DFT results

* L12-ordered Fe3Pt, -1% strain applied along the [001] axis: DFT (PBEsol) mass density 12.22 g/cm3, mean distance to the closest neighbouring atom 2.586 Å, shortest Pt nearest-neighbour distance 2.586 Å, distance from platinum to the furthest atom in its first coordination sphere 2.605 Å, mean strain normal to the load axis 0.466 %
* L1₁-ordered PtCu, biaxially strained by +0.5% in the (0001) plane: DFT (PBEsol) average Fermi velocity 7.323 10⁵ m/s, total energy per atom referenced to zero strain 0.732 meV atom⁻¹, average in-plane normal stress (+ tensile, − compressive) 2.010 GPa
* Al4TeSe2S (P3m1, no. 156): SevenNet-l3i5+D3(BJ) (machine-learned potential) (remark: without LO-TO splitting) highest Γ-point phonon frequency 516 cm-1
* As4S4TeSe (Imm2, no. 44), -1.5% strain applied along the [100] axis: PET-MAD-S 1.6+D3(BJ) (machine-learned potential) total energy per atom referenced to zero strain 1.286 meV atom⁻¹, tension-positive uniaxial stress -1.028 GPa
* Al2BN3 (P6_3mc, no. 186), P = 4 GPa: HSE06@PBE computed direct band gap 6.187 eV
* nickel boride Ni2B (I4/mcm, no. 140), biaxially strained by +1% in the (100) plane: DFT (PBE) (remark: doubtful) average in-plane normal stress (+ tensile, − compressive) 3.836 GPa
* siderite (FeCO3), NSP calculation: DFT (PBEsol) (remark: doubtful) ΔE relative to the FM-initialized calculation 495.0 meV per Fe atom
* WReS3Se (P3m1, no. 156): PBE+D3(BJ) mass density 8.476 g/cm3, mean distance to the closest neighbouring atom 2.422 Å, cell length a 3.177 Å, lattice parameter c 24.43 Å, ⟨dNN⟩ (W site, 6-fold coordination) 2.440 Å
* MgPbGe2N4 (Cm): DFT-LDA (remark: doubtful: it includes the strain energy of another functional's geometry) heat of formation -0.33 eV per atom
* Sc3In2N5 (R-3m): WC hole effective mass (harmonic mean over directions) 0.401 m0
* SrC2-I, +3% strain applied along the [110] axis: DFT (PBEsol) average volume per atom 19.1 Å^3/atom [lab value: unstrained SrC2 (I4/mmm): volume 19.09 Å³/atom (diffraction)]
* Pb2AlTaO6 (P4/mmm), +1% biaxial strain in the (001) plane: DFT (PBEsol) hole effective mass (harmonic mean over directions) 0.466 m0
* TiRuTe (F-43m), +1.5% biaxial strain in the (111) plane: rSCAN electron band mass 0.66 m0
* Ag-Cu-In-Sn compound Ag4CuInSn2 (Pm, no. 6): r2SCAN meta-GGA heat of formation 0.08 eV per atom
* Zn2FeO3F (R-3c, no. 167): PBE+U largest single-site spin moment (m_max) 4.170 Bohr magnetons
* InGa7Se7S (P3m1, no. 156), +2% uniaxial deformation along [11-20], cell otherwise fixed: PBE+D3(BJ) hole effective mass (harmonic mean over directions) 0.200 m0, total energy per atom referenced to zero strain 2.561 meV atom⁻¹, tension-positive uniaxial stress 1.689 GPa
* scandium aluminum nitride Sc4AlN5 (R-3m, no. 166), +2.4% strain applied along the [0001] axis: PET-MAD-S 1.6 (machine-learned potential) average volume per atom 10.8 Å^3/atom
* niobium selenide NbSe2, two-dimensional structure: DFT (PBE) near-Fermi-level density of states (DOS, window half-width ≈ 0.2 eV) 0.875 states/eV per atom
* TaW2MoC4 (Amm2): DFT (PBEsol) near-Fermi-level density of states (DOS, window half-width ≈ 0.2 eV) 0.370 states/eV per atom
* AlBN2 (C2/m, no. 12), P = 4.5 GPa: rev-vdW-DF2 cell length a 12.22 Å, b-axis length 2.726 Å, lattice parameter c 5.009 Å, mass density 2.816 g/cm3, mean distance to the closest neighbouring atom 1.531 Å, shortest N nearest-neighbour distance 1.411 Å
* lanthanum potassium oxide LaKO2 (P6_3/mmc, no. 194): DFT (PBEsol) average volume per atom 21.7 Å^3/atom [lab value: LaKO2 (R-3m): volume 18.49 Å³/atom (diffraction)]
* HgZnSe2 (P3m1), P3m1 order with 38% unlike pairs: HSE06 hybrid DFT computed band gap Eg 0.62 eV
* h-BN (P63/mmc), +1.2% uniaxial strain along [1-100]: rev-vdW-DF2 total energy per atom referenced to zero strain 3.224 meV atom⁻¹, tension-positive uniaxial stress 9.839 GPa
* GeSi3C3Sn (P3m1, no. 156), biaxially strained by +1.5% in the (10-10) plane: CHGNet 0.3.0 (machine-learned potential) total energy per atom referenced to zero strain 3.747 meV atom⁻¹, average in-plane normal stress (+ tensile, − compressive) 2.702 GPa
* In-Bi compound InBi (P4/nmm, no. 129), +2.4% uniaxial deformation along [001], cell otherwise fixed: r²SCAN+D3(BJ) computed band gap Eg 0.00 eV
* scandium lead niobium oxide ScPb2NbO6 (Amm2, no. 38): DFT-LDA computed direct band gap 2.729 eV [lab value: ScPb2NbO6 (alloy, Pm-3m): band gap 3.2 eV (optical absorption edge)]
* cubic SrVO3 (Pm-3m, no. 221): PET-OMat-S (machine-learned potential) arithmetic mean of the Voigt and Reuss shear moduli 74.60 GPa, Hill Young's modulus EH 194.1 GPa, second-order elastic constant C11 231.8 GPa, second-order elastic constant C12 128.0 GPa, second-order elastic constant C44 95.14 GPa, νH 0.301 [lab value: shear modulus 90 GPa, Young's modulus 224 GPa]
* chromatite (CaCrO4), biaxially strained by +0.75% in the (001) plane: revPBE electron band mass 1.53 m0
* tetragonal perovskite BaTiO3: CHGNet 0.3.0+D3(BJ) (machine-learned potential) average volume per atom 13.1 Å^3/atom [lab value: volume 12.86 Å³/atom (diffraction)]
* zirconium titanium selenide ZrTiSe4 (P2_1/m, no. 11): DFT (PBEsol) mean distance between the Se site and its first-shell neighbors 2.668 Å
* gold carbide AuC6 (P6/mmm, no. 191), P = 12 GPa: optB88-vdW average volume per atom 10.6 Å^3/atom
* Ba-Sr-Mg-Bi compound BaSrMg4Bi4 (P-3m1, no. 164), +1.2% strain applied along the [1-100] axis: DFT (PBE) hole effective mass (harmonic mean over directions) 0.079 m0, total energy per atom referenced to zero strain 0.760 meV atom⁻¹, tension-positive uniaxial stress 0.611 GPa